In experiments on unstrained C10H14MgN4O8 (P-1), the volume is 9.69 Å³/atom (293 K, diffraction). Calculations on C10H14MgN4O8 (P-1) (+1.5% biaxial strain in the (001) plane) with r2SCAN+D3(BJ) yield a volume of 9.3 Å³ per atom.

Calculations on Ta6PdPt (Pm-3) with DFT (r2SCAN) yield a volume of 17.3 Å³ per atom.

Calculations on SrB2PbO6 (R-3) with hybrid DFT (HSE06) yield a volume of 12.6 Å³ per atom.

With PET-OMat-S (machine-learned potential), we obtain for Ru2Cu7Al3 (I-4m2) a volume of 12.8 Å³ per atom.

With Stillinger-Weber (force field), we obtain for Cd4ZnHgTe6 (P1) a volume of 32.9 Å³ per atom.

With DFT-PBEsol, we obtain for IrAlO4 (I41md) a volume of 9.7 Å³ per atom.

Calculations on ordered SnS0.75Se0.25 (Amm2) with r2SCAN+rVV10 yield a volume of 24.6 Å³ per atom.

Calculations on In3GaNAs3 (R3m) (under 8 GPa pressure) with PET-MAD-S 1.6 (machine-learned potential) yield a volume of 21.7 Å³ per atom.

With DFT (r2SCAN), we obtain for Np2Rh2Sn (P4/mbm) (under uniaxial strain of +3% in the [001] direction) a volume of 21.4 Å³ per atom.

In experiments on MgH2 (P42/mnm), the volume is 10.27 Å³/atom (diffraction). Calculations on fluorite-type magnesium hydride with hybrid DFT (HSE06) yield a volume of 8.8 Å³ per atom.

With PET-MAD-S 1.6+D3(BJ) (machine-learned potential), we obtain for Ba4SbTe2I (I4/mmm) a volume of 43.5 Å³ per atom.

Calculations on LiZn2ScO4 (Aem2) with rigid-ion Morse (force field) (remark: doubtful: it relaxed to a cell whose proportions differ from the given one's by over 8%) yield a volume of 12.1 Å³ per atom.